DFT results

| formula | symmetry | system | lab value | method | remark | result |
|---|---|---|---|---|---|---|
| 3-fold coordinated VO with a neighboring Sr atom in HfO2 for Δμ(O) = −4 eV | - | - | - | VASP (PBEsol, Makov-Payne) | Fermi level 2 eV below the conduction edge | energy cost of forming the defect 2.56 eV |
| Cu3TaTe2Se2 | Cmm2 | (010) surface | - | r2SCAN+D4 | - | surface energy 0.70 J/m² |
| K3Cu3Nb2Se8 | C2/c, No. 15 | - | - | r2SCAN+rVV10 | - | formation energy per atom -0.96 eV per atom |
| ThRhSb | F-43m, No. 216 | - | - | HSE06 | - | theoretical Eg (direct) 1.66 eV |
| ordered Ba0.5Sr0.5O | P4/mmm, No. 123 | - | - | r2SCAN | - | area-weighted mean surface energy from the Wulff construction 0.39 J/m²; relative area of the most exposed facet family in the Wulff construction 61 %; flatness of the equilibrium crystal shape 1.29; Wulff shape elongation 1; Wulff crystal sphericity 0.80; formation energy at a particle size of 5 nm -2.767 eV per atom |
| ordered ThGe0.5Si1.5 | Imm2, No. 44 | (103) surface | - | r2SCAN+rVV10 | - | surface energy 1.02 J/m² |
| half-Heusler FeTiTe | - | compare: mixture | - | LDA | - | theoretical LDA band gap 0.94 eV |
| cubic vacancy-ordered double perovskite rubidium hexaiodotellurate | - | - | - | r2SCAN+rVV10 | - | mean atomic volume 43.1 Å³ per atom |
| Zn(OH)2 (zinc hydroxide) | P2_1/c, No. 14 | - | Zn(OH)2 (P212121): volume = 10.69 Å³/atom (diffraction) | r2SCAN+rVV10 | - | mean atomic volume 7.8 Å³ per atom |
| Al2CO (aluminum monoxycarbide) | R-3m, No. 166 | - | - | HSE06 | - | net magnetic moment μ 0.00 μ_B/atom |
| chalcopyrite CuBSe2 | I-42d | - | - | r2SCAN+rVV10 | - | volumetric mass density 5.77 g/cm3; decomposition energy ΔEd (compound minus competing phases) 33 meV atom⁻¹; cohesive energy of the solid 4.15 eV per atom |
| ZnSe:N (7% ZnS, [N] = 10^16.35 cm⁻³, growth temperature 1000 °C, anion share 0.18) | - | - | - | Our DFT code (r2SCAN) | - | log₁₀ of the valence-band hole concentration in cm⁻³ 16.36; thermodynamic supersaturation -0.897 eV |
| NaAuGe | Imm2, No. 44 | - | - | PBE | - | formation energy per atom -0.31 eV per atom |
| Ag/Ag(100) (T = 285 K, F = 0.1 ML/s) | - | - | - | PBE hop and exchange barriers with kinetic Monte Carlo | - | fraction exchanged into the seed 0.0 % |
| germanium containing 10^19.8 gallium atoms per cm³ and grown at 700 °C | - | - | - | VASP (PBEsol with hybrid band edges) | in holes, at the solubility limit | log₁₀(doping limit/cm⁻³) 20.49 |
| CaCo2Si2 | I4/mmm | (001) surface, another cut, no spin | - | r2SCAN | - | electron work function 1.93 eV |
| HfCl2F2 | I4/mmm, No. 139 | - | - | r2SCAN+rVV10 | - | electron effective mass 1.17 m0 |
| ZnBeO2 | I-42d, No. 122 | - | - | r2SCAN | - | formation energy per atom -2.26 eV per atom |
| HfN-gated stack (high-k: 2.4 nm HfO2, IL: 0.5 nm SiO2) with the O plane co-doped with 2 C and 1 N | - | - | - | VASP (PBE) | - | gate threshold voltage 0.145 V; log₁₀(J_gate) -4.70 A/cm²; metal gate EWF 4.35 eV |
| AgAlS2 | P3m1 | (11-20) surface | - | r2SCAN+rVV10 | - | surface energy 0.63 J/m² |
| CrB-type scandium monosilicide | Cmcm, No. 63 | (010) surface | - | RPBE | - | ΔE_O (RPBE) -1.04 eV |
| TlCu3S2 | P-3m1 | (0001) surface | - | HSE06, with the vacuum from r2SCAN+rVV10 | - | ionization potential from the HSE06 hybrid functional 5.17 eV; hybrid-functional (HSE06) electron affinity at the most stable facet 3.58 eV |
| LaThPbAs | P4/nmm | - | - | r2SCAN | - | formation energy per atom -1.15 eV per atom |
| Cs3RbH4 | Im-3m | - | - | r2SCAN+rVV10 | - | shallow-acceptor binding energy (hydrogenic effective-mass model) 60.38 meV; aB* of a hydrogen-like acceptor 9.1 Å; hydrogenic donor ionization energy ED 45.60 meV; hydrogenic donor radius 12.0 Å; effective static dielectric constant seen by a point charge 13.3 |